Computed values

Q: What does PET-OMat-S (machine-learned potential) give for hexagonal AsLuSe2Te2 in P-6m2, hexagonal (remark: doubtful: it includes the strain energy of another functional's geometry)?
A: The E_f is -0.51 eV atom⁻¹.

Q: What does SCAN give for cubic Ba2AlTaO6 (barium aluminum tantalate) in Fm-3m, cubic (remark: doubtful: it includes the strain energy of another functional's geometry)?
A: The E_f is -3.32 eV atom⁻¹.

Task: estimate the DFT-r2SCAN result for alpha-cristobalite SiO2 in P41212.
Answer: E_f -3.02 eV atom⁻¹
Experiment gives it a formation enthalpy of -907.6 kJ/mol (low-cristobalite, 298 K).

Task: estimate the DFT-PBE result for Al4P3N in Amm2.
Answer: E_f -0.61 eV atom⁻¹

Task: estimate the PET-OMat-S (machine-learned potential) result for trigonal NbReS2Se2 in P3m1, trigonal (remark: doubtful: it includes the strain energy of another functional's geometry).
Answer: E_f -0.54 eV atom⁻¹

Task: estimate the PBE+U result for tetragonal La3ScMn2O8 (lanthanum scandium manganese oxide) in P4mm, tetragonal.
Answer: E_f -3.17 eV atom⁻¹

Task: estimate the DFT-r2SCAN result for monoclinic N4NbO4Ta3 in Cm, monoclinic.
Answer: E_f -2.12 eV atom⁻¹

Q: What does DFT-PBE give for trigonal GeSi5 in P3m1, trigonal?
A: The E_f is 0.01 eV atom⁻¹.

Task: estimate the DFT-PBEsol result for rhombohedral Ca6MgTl intermetallic in R-3m, rhombohedral.
Answer: E_f -0.11 eV atom⁻¹

Q: What does DFT-PBE give for Co2FeZn in P4/mmm?
A: The E_f is -0.04 eV atom⁻¹.

Q: What does rSCAN give for TaNbV in Imma (remark: doubtful: it includes the strain energy of another functional's geometry)?
A: The E_f is 0.04 eV atom⁻¹.

Task: estimate the DFT-PBEsol result for Co3InN in Pm-3m.
Answer: E_f -0.13 eV atom⁻¹

Q: What does DFT-PBE give for hexagonal PtSi (platinum silicide) in P6_3mc, hexagonal (remark: doubtful: it includes the strain energy of another functional's geometry)?
A: The E_f is -0.38 eV atom⁻¹.
When PtSi (Pnma) is measured, the formation enthalpy is -120 kJ/mol, or -0.62 eV/atom (298.15 K).

Q: What does SevenNet-l3i5 (machine-learned potential) give for cubic ordered GaSb0.75P0.25 in P-43m, cubic?
A: The E_f is -0.16 eV atom⁻¹.

Q: What does rev-vdW-DF2 give for monoclinic SeTe7WZr3 in Pm, monoclinic?
A: The E_f is -0.63 eV atom⁻¹.

Task: estimate the DFT-PBEsol result for orthorhombic Ge2MoRuSi2 in Amm2, orthorhombic (remark: doubtful: it includes the strain energy of another functional's geometry).
Answer: E_f -0.24 eV atom⁻¹

Task: estimate the DFT-r2SCAN result for monoclinic Y2HfTiO7 (yttrium hafnium titanium oxide) in Cm, monoclinic (remark: doubtful: it includes the strain energy of another functional's geometry).
Answer: E_f -3.75 eV atom⁻¹

Task: estimate the DFT (LDA) result for Cd2Si2P3I3 in Cm.
Answer: E_f -0.20 eV atom⁻¹

Task: estimate the PET-OMat-S (machine-learned potential) result for trigonal TiWN2 (titanium tungsten nitride) in P3m1, trigonal.
Answer: E_f -0.76 eV atom⁻¹

Q: What does WC give for monoclinic ordered MgS0.8Se0.2 in Cm, monoclinic?
A: The E_f is -1.42 eV atom⁻¹.

Q: What does DFT-PBE give for monoclinic V11CrB8 (vanadium chromium boride) in P2/m, monoclinic?
A: The E_f is -0.72 eV atom⁻¹.

Q: What does DFT (LDA) give for rhombohedral Bi2Te3 (bismuth(III) telluride) in R-3m, rhombohedral (remark: doubtful: it includes the strain energy of another functional's geometry)?
A: The E_f is -0.20 eV atom⁻¹.
In the lab, it shows a formation enthalpy of -77.4 kJ/mol (298 K).

Q: What does PET-MAD-S 1.6 (machine-learned potential) give for monoclinic GeHf3N8Si2 in Pm, monoclinic?
A: The E_f is -1.19 eV atom⁻¹.

Task: estimate the DFT-PBE result for tetragonal Br3Cl3Cs2Sn2 in P-4m2, tetragonal.
Answer: E_f -1.39 eV atom⁻¹

Q: What does PBE+D3(BJ) give for trigonal SSe3SnZr in P3m1, trigonal?
A: The E_f is -0.93 eV atom⁻¹.

Task: estimate the rSCAN result for Ge2SbBiTe5 in P3m1 (remark: doubtful: it includes the strain energy of another functional's geometry).
Answer: E_f -0.10 eV atom⁻¹

Task: estimate the PET-OMat-S (machine-learned potential) result for SnCN2H5Cl3 in Amm2.
Answer: E_f -0.65 eV atom⁻¹

Q: What does DFT-r2SCAN give for trigonal NiZnInP (nickel zinc indium phosphide) in P3m1, trigonal (remark: doubtful: it includes the strain energy of another functional's geometry)?
A: The E_f is -0.15 eV atom⁻¹.

Task: estimate the optB88-vdW result for WMo3Te8 in Pmm2 (remark: doubtful: it includes the strain energy of another functional's geometry).
Answer: E_f -0.16 eV atom⁻¹

Task: estimate the DFT-PBEsol result for YScN2 in P4/mmm.
Answer: E_f -1.89 eV atom⁻¹

Task: estimate the DFT-PBE result for Ba3ZrNb2O9 in Cmmm.
Answer: E_f -3.19 eV atom⁻¹

Q: What does DFT (LDA) give for tetragonal ScRe5Sn2C2 (scandium rhenium tin carbide) in I4/mmm, tetragonal (remark: doubtful: it includes the strain energy of another functional's geometry)?
A: The E_f is 0.25 eV atom⁻¹.